Simulation summary

Calculations on geikielite (MgTiO3) with r²SCAN yield an a-axis length of 5.054 Å, a c of 13.87 Å, a density of 3.903 g/cm3, a mean nearest-neighbor separation of 1.906 Å and a Ti–neighbour distance averaged over the 6 closest atoms of 1.985 Å. Experiment gives MgTiO3 (R-3) a = 5.055, c = 13.894 Å (ilmenite-type rhombohedral, powder XRD) and a density of 4.05 g/cm³ (geikielite, natural mineral, specific gravity). With GGA-PBEsol, we obtain for MgHg4Te5 in F222 an a-axis length of 6.506 Å, a lattice parameter b of 6.510 Å and a c of 32.36 Å. Calculations on Zn substituting for Ga in a sheet of InGaSSe (1 in 9) with GGA-PBE yield an a-axis length of 3.861 Å, a geometric thickness (center to center of the outermost atoms) of 5.075 Å, an average distance from the impurity site to the 4 nearest atoms of 2.490 Å and a relative change in area per atom of 0.660 %. With GGA-PBE, we obtain for a substitutional Ga impurity at the Si site (8-fold site) in PdNiSi2 in P21/m (x_Ga = 6.25%) an a-axis length of 5.449 Å, a lattice parameter b of 3.394 Å, a c of 5.950 Å, an average distance from the impurity site to the 8 nearest atoms of 2.572 Å and a relative change in mean atomic volume of 0.494 %. Calculations on a substitutional In impurity at the Ge site in A15 V3Ge (substitution level 1/8) with GGA-PBEsol yield an a-axis length of 4.732 Å, an average distance from the impurity site to the 12 nearest atoms of 2.733 Å and a relative change in mean atomic volume of 1.679 %. With GGA-PBE, we obtain for a substitutional Cs impurity at the K site in K2AgAs in Cmcm (substitution level 1/16) an a-axis length of 10.21 Å, a lattice parameter b of 7.985 Å, a c of 6.162 Å, an average distance from the impurity site to the 15 nearest atoms of 3.833 Å and a relative change in mean atomic volume of 1.710 %. Calculations on MoAl5 in P6322 with GGA-PBEsol yield an a-axis length of 4.879 Å, a c of 8.827 Å, a density of 4.213 g/cm3, a mean nearest-neighbor separation of 2.738 Å and a shortest interatomic contact of 2.734 Å. As measured, it has a = 4.912, c = 8.86 Å (diffraction). As measured, MoAl5 (phase not stated) has a density of 3.981 g/cm³ (X-ray). With GGA-PBE, we obtain for ordered In0.5Al0.5P in I-4m2 an a-axis length of 8.108 Å and a c of 11.45 Å.